First-principles data

With r2SCAN+rVV10, we obtain for the (101) surface of rutile NbO2 a surface energy γ of 1.27 J/m^2.

With DFT (PBEsol), we obtain for tetragonal TaNb5Ga2 in #115 a cell volume per atom of 16.8 Å3/atom.

With r2SCAN+rVV10, we obtain for orthorhombic Er3AsSeS in #44 a formation enthalpy of -2.07 eV/atom.

Calculations on monoclinic RbBi(CO3)2 in #4 with rev-vdW-DF2 yield a formation enthalpy of -1.59 eV/atom.

Calculations on Cu3Au3Ta2Se8 in C222 with strained cells' levels (r2SCAN, without spin-orbit coupling) yield a valence-band deformation potential of 0.9 eV.

With HSEsol, we obtain for monoclinic Cs2I3O8(IO3) in #4 a formation enthalpy of -0.65 eV/atom.

With G0W0 from r2SCAN, with spin-orbit coupling where it matters, averaged at 300 K, over all directions, we obtain for 2H-SiC in #186 a G₀W₀ mean hole effective mass mh* of 1.17 m_0. When SiC (alpha, wurtzite, P63mc) is measured, the hole mass is 1 m_e (300 K).

With r2SCAN+rVV10, we obtain for CsKSn2S3 in R32 a magnetic moment of 0.00 μB per atom.

Calculations on trigonal Bi2S3 in #164 with r2SCAN+D4 yield a ρ of 6.40 g/cm3. Experimentally, Bi2S3 (bismuthinite, Pnma) has a density of 6.78 g/cm³ (natural mineral).

Calculations on the (221) surface of cubic Ca7LuPd8 in #221 with DFT (r2SCAN) yield a surface energy γ of 0.92 J/m^2.

Calculations on rhombohedral In4Sb3 in #166 with DFT (r2SCAN) yield a charge-current spin polarization Pj (majority spin positive) of 0.00 %, an ωp,min over all directions of 5.47 eV, a largest principal plasma frequency of 5.57 eV, a resistivity–MFP product of 14.6 10⁻¹⁶ Ω m², a resistivity–mean free path product along the most favorable axis of 14.4 10⁻¹⁶ Ω m² and a worst-axis ρλ product of 14.7 10⁻¹⁶ Ω m².

Calculations on K2Se3 in Aea2 with hybrid DFT (HSE06) yield a calculated VBM–CBM gap of 1.58 eV.

Calculations on Zr4RhN2 in I4/mmm with DFT (r2SCAN) yield a ρ of 7.68 g/cm3, a cohesion energy of 6.73 eV/atom and a total density of states (TDOS) at EF of 0.56 per eV per atom.

Calculations on the (001) surface of monoclinic Tc2GaAlSi2 in #5 with DFT (r2SCAN) (remark: may be polar) yield a surface energy γ of 2.04 J/m^2.

Calculations on tetragonal CuBe2AlSe4 in #82 with DFT (r2SCAN) yield a cell volume per atom of 19.3 Å3/atom.

Calculations on hexagonal Dy9S8F11 in #194 with r2SCAN+rVV10 yield a ρ of 7.28 g/cm3 and an energy above the lowest-energy combination of other phases of 53 meV atom⁻¹.

Calculations on the (010) surface of orthorhombic ZnSnN2 in #26 with DFT (r2SCAN) yield a semilocal IP of 5.64 eV and a χ (semilocal DFT) of 5.18 eV.

With DFT (r2SCAN), we obtain for the (101) surface of orthorhombic Sr3PbO4 in #42 a surface energy γ of 0.60 J/m^2.

Calculations on Si3C in P-4m2 with DFT (r2SCAN) yield a ρ of 2.72 g/cm3, an energy above the lowest-energy combination of other phases of 412 meV atom⁻¹, a cohesion energy of 5.14 eV/atom and a total density of states (TDOS) at EF of 0.07 per eV per atom.

With first-order quasi-harmonic phonons in HSE06 (with r2SCAN's k-mesh correction), we obtain for cubic Mg4P6ON12 in #217 a V(300 K) from first-order QHA with HSE06 of 11.59 Å3/atom and a fraction of the positive contribution to thermal expansion canceled by modes with negative Grüneisen parameters at 300 K (HSE06) of 6 %.

Calculations on ZnSiO3 in R3c with DFT (r2SCAN) yield an optical permittivity ε_opt of 3.72, a lowest zone-center optical phonon frequency of 104 cm-1, a top of the phonon spectrum at Γ with the LO–TO correction applied of 883 cm-1 and an average frequency ω_avg of the polar lattice vibrations of 135 cm-1.

With hybrid DFT (HSE06), we obtain for rhombohedral GeAs in #160 a calculated VBM–CBM gap of 0.64 eV. As measured, GeAs (monoclinic layered, C2/m) has a band gap of 0.8 eV (single crystal, 77 K, scanning tunnelling spectroscopy).

Calculations on Mg3Bi2 in I-42d (temperature: 300) with DFT (r2SCAN) yield a r2SCAN-BTE phonon thermal conductivity at 300 K, maximised over all directions of 2.19 W/(m K), an isotropic average of the lattice thermal conductivity tensor at 300 K without isotopic disorder (phonon Boltzmann equation, r2SCAN meta-GGA) of 2.07 W/(m K), a Γ_4ph/Γ_total of heat-carrying phonons at 300 K (r2SCAN, BTE) of 13.8 %, a phonon mean free path at 50% cumulative lattice thermal conductivity at 300 K (BTE, r2SCAN) of 55.2 nm, a κ_lat along the a axis at 300 K from the phonon Boltzmann equation in r2SCAN of 2.19 W/(m K) and a component of the lattice thermal conductivity tensor along b at 300 K (DFT-r2SCAN, BTE) of 2.19 W/(m K). In experiments on Mg3Bi2 (P-3m1), the thermal conductivity is 1.59 W/(m K) (in the basal plane, 295 K, less the electrons' part, PPMS thermal transport).

With r2SCAN with the coupling to phonons, we obtain for rhombohedral LiCu in #166 (spin-orbit: if heavy) a γ (r2SCAN, with SOC correction if any) of 2.13 mJ/(mol K²).